r²SCAN predicts that Mg5Zn (R32) has an average volume per atom of 20.8 Å³ per atom.

MACE-MPA-0 (machine-learned potential) gives AgAuCaSr (F-43m) an average volume per atom of 27.3 Å³ per atom.

PBEsol gives Ag4MgPd4 (I4/mmm) an average volume per atom of 15.6 Å³ per atom.

r²SCAN predicts that Sn6Ge2TeSe7 (I4/mmm) has an average volume per atom of 26.6 Å³ per atom.

PBEsol gives Mo2Ta3NbAl2C6 (Pm) an average volume per atom of 11.5 Å³ per atom.

PBEsol predicts that PtSn6Sr2 (P-3m1) has an average volume per atom of 26.1 Å³ per atom.

PET-OMAD-S (machine-learned potential) gives BaGeSi (P213) an average volume per atom of 26.0 Å³ per atom.

vdW-DF2 gives B16CaMg3 (Pm) an average volume per atom of 9.3 Å³ per atom.

rev-vdW-DF2 predicts that AsBr6La6Sb2 (P-31m) has an average volume per atom of 33.8 Å³ per atom.

r²SCAN predicts that Ag3CuIn4Te8 (Cm) has an average volume per atom of 33.3 Å³ per atom.

HSE06 gives ordered In0.25Al0.75P (Cm) an average volume per atom of 21.7 Å³ per atom.

PET-OMat-S (machine-learned potential) gives Ba2MgAu (P4/mmm) an average volume per atom of 36.9 Å³ per atom.

SevenNet-l3i5 (machine-learned potential) predicts that AlBe2GaN6Si2 (P1) has an average volume per atom of 9.3 Å³ per atom.

r²SCAN predicts that SnSi7GeC (Cm) has an average volume per atom of 19.3 Å³ per atom.

PET-OMat-S (machine-learned potential) gives AlB2-type uranium diboride an average volume per atom of 11.0 Å³ per atom. Experimentally, it has a volume of 11.28 Å³/atom (diffraction).

PBEsol predicts that ordered ZrTe0.5Se0.5 (Amm2) has an average volume per atom of 21.3 Å³ per atom.

PBEsol predicts that Ag2HgSe2SiTe2 (Aem2) has an average volume per atom of 27.9 Å³ per atom.

r²SCAN predicts that AuIr2Si2 (I4/mmm) has an average volume per atom of 15.3 Å³ per atom.

r²SCAN gives Al6Co5Ni (P2/m) an average volume per atom of 11.3 Å³ per atom.

PBEsol gives A-type plutonium sesquioxide an average volume per atom of 14.0 Å³ per atom. Experiment gives Pu2O3 (P-3m1) a volume of 15.21 Å³/atom (diffraction).

PBEsol gives InO3Sb (R3m) an average volume per atom of 15.7 Å³ per atom.

PBEsol predicts that CuMn3O4 (Fmmm) has an average volume per atom of 10.9 Å³ per atom.

PBEsol gives Al4Ga3InN6P2 (Cm) an average volume per atom of 13.4 Å³ per atom.

PET-OMAD-S (machine-learned potential) gives AuSSe2SrY (Pm) an average volume per atom of 24.5 Å³ per atom.

PBEsol predicts that C3CrMoW (P3m1) has an average volume per atom of 9.6 Å³ per atom.

vdW-DF2 predicts that CdGa2GeN4 (I-42m) has an average volume per atom of 13.5 Å³ per atom.

HSE06 predicts that ordered Hf0.5Ti0.5Te (P-62m) has an average volume per atom of 22.1 Å³ per atom.

PBEsol predicts that ordered Ga0.7Al0.3 (C2/m) has an average volume per atom of 17.1 Å³ per atom.

HSE06 predicts that C2Cr3N2Ti (C2/m) has an average volume per atom of 8.4 Å³ per atom.

MS-B86bl gives RuSc6SeTe (P-6) an average volume per atom of 21.5 Å³ per atom.

MACE-MPA-0 (machine-learned potential) gives PbBiAsO5 (P-1) an average volume per atom of 17.3 Å³ per atom.

rigid-ion Morse (force field) predicts that ordered Ge0.5Si0.5O2 (P21/c) has an average volume per atom of 8.9 Å³ per atom.